WSiC$_2$ (space group P6$_3$mc), biaxial ε$_∥$ = -1.2%, (10$\bar{1}$0) plane / PBE / lattice constant c: 11.15 Å / volumetric mass density: 8.438 g/cm3 / average nearest-neighbour interatomic distance: 1.929 Å / shortest Si–X distance (X in the first shell): 1.873 Å / longest Si–neighbour distance in the first coordination sphere: 1.941 Å / strain component in the direction normal to (10$\bar{1}$0): 0.895 %
InBSb$_2$ (space group P$\bar{4}$m2) / PET-MAD-S 1.6 (machine-learned potential) (remark: without LO-TO splitting) / highest optical phonon frequency at Γ: 509 cm⁻¹
SnGe$_6$C (space group P3m1), +2% [0001] uniaxial strain / LDA / average volume per atom: 20.4 A^3/atom
graphite (C) (space group P6$_3$/mmc), ε$_{biax}$ = +2% in the (0001) plane, all other strains zero / PBEsol / theoretical VBM–CBM gap: 0.00 eV [experimental value: unstrained C (graphite, P63/mmc): band gap = 0.0 eV (0 K)]
SbAlPAs (space group Pmn2$_1$) / PBEsol (remark: without LO-TO splitting) / highest optical phonon frequency at Γ: 433 cm⁻¹
Ti$_2$Si$_2$N$_4$SO (space group Cm), ε$_{biax}$ = -1.5% in the (001) plane, all other strains zero / PBE / strain energy: 6.180 meV per atom / mean in-plane stress (negative in compression): -4.752 GPa
TiWAl$_4$ (space group Amm2), +2% uniaxial deformation along [001], cell otherwise fixed / PBEsol / D(E) averaged from about 0.2 eV below to about 0.2 eV above E$_F$: 0.622 states/eV per atom / strain energy: 3.952 meV per atom / axial stress under uniaxial loading (tensile positive): 4.132 GPa
Ge4SSeTe2 (space group Pm), (001) in-plane biaxial strain of -2.4% / r2SCAN+rVV10 (remark: doubtful: the gap is so narrow that the bands may be crossed or inverted) / theoretical lowest direct band-gap energy E$_{dir}$: 0.590 eV
ZrZn$_2$Al (space group P4/mmm) / PBEsol / Debye characteristic temperature from elastic data: 446.9 K
Zn3P2 (space group Pn-3m), at 8 GPa / PBE / average volume per atom: 17.0 A^3/atom [experimental value: Zn3P2 (P42/nmc) at ambient pressure: volume = 18.59 Å³/atom (diffraction)]
Mo$_3$Al (space group Immm), [010]–[001] shear strain: +1.5% / LDA / theoretical VBM–CBM gap: 0.00 eV [experimental value: unstrained Mo3Al (A15, Pm-3n): band gap = 0 eV (a metal, no gap)]
Mn2P2O7 (space group C2/m), started as C2 / PBEsol (remark: not the ground state) / theoretical VBM–CBM gap: 1.51 eV
MnBiSbTe$_4$, isolated sheet / r2SCAN+rVV10 / magnetization M: 0.71 μ_B/atom
In5AlAs6 (space group Immm) / PBE / formation energy from the elements: 0.09 eV per atom
LaAlPb (space group I4$_1$md) / PBE / formation energy from the elements: -0.38 eV per atom
W$_3$C (space group Pnma) / r2SCAN / longest W–neighbour distance in the first coordination sphere: 2.233 Å
SrVBi$_2$ (space group I4/mmm), biaxial ε$_∥$ = -1.5%, (001) plane / revPBE / D(E) averaged from about 0.2 eV below to about 0.2 eV above E$_F$: 0.494 states/eV per atom / near-E$_F$ spin polarization: 60.36 % / maximum local spin moment: 2.869 μB
ferroelectric LiTaO3 (space group R3c), -4.5% biaxial strain in the (0001) plane / PBEsol / strain energy: 35.23 meV per atom / mean in-plane stress (negative in compression): -12.23 GPa
PbSiF$_6$ (space group R$\bar{3}$) / PBEsol / theoretical lowest direct band-gap energy E$_{dir}$: 5.672 eV
SbFeNi$_2$O$_6$ (space group R3) / LDA / theoretical VBM–CBM gap: 0.00 eV
MnZnS$_2$ (space group Cm) / PBEsol+U / magnetization M: 0.00 μ_B/atom
Rb4Cu3VF12 (space group I4/mmm) / PBE+U / cell parameter a: 8.708 Å / lattice constant c: 8.087 Å
GeSi5 (space group Imm2), +3.6% shear strain between [100] and [001] / PBE / direction-averaged hole mass m$_h$ (harmonic mean): 0.210 mₑ / strain energy: 6.307 meV per atom / τ$_{shear}$: 2.681 GPa
β-NaS (space group P6$_3$/mmc), biaxial ε$_∥$ = +1%, (0001) plane / r2SCAN / strain component in the direction normal to (0001): -0.413 %
Zr$_3$Si$_3$N$_8$ (space group R3) / PBE / average volume per atom: 12.0 A^3/atom
Ba$_2$PbTi$_3$O$_9$ (space group P4/mmm) / PBEsol / conduction-band effective mass: 0.61 mₑ
Sr$_2$HfZrO$_6$ (space group Pmm2) / LDA (remark: doubtful) / direction-averaged hole mass m$_h$ (harmonic mean): 1.381 mₑ
MgZn$_2$O$_3$ (space group Cm), biaxial ε$_∥$ = -1%, (010) plane / PBE / direction-averaged hole mass m$_h$ (harmonic mean): 0.707 mₑ / strain energy: 1.514 meV per atom / mean in-plane stress (negative in compression): -1.714 GPa
AlN (space group Fm$\bar{3}$m) / PBE (remark: doubtful: it includes the strain energy of another functional's geometry) / energy difference ΔE with respect to the zincblende phase: 148.3 meV per atom
YInGa$_2$N$_4$ (space group Pmmm), at 10 GPa / PET-MAD-S 1.6 (machine-learned potential) / average volume per atom: 11.2 A^3/atom
Ag$_2$NiSn (space group Pmm2), biaxial ε$_∥$ = +4.5%, (001) plane / PBEsol / longest Ni–neighbour distance in the first coordination sphere: 3.208 Å / strain component in the direction normal to (001): -5.460 %
Pt$_5$NiGe$_2$Si$_2$ (space group Cm), biaxial ε$_∥$ = -3%, (001) plane / LDA (remark: doubtful) / strain energy: 24.66 meV per atom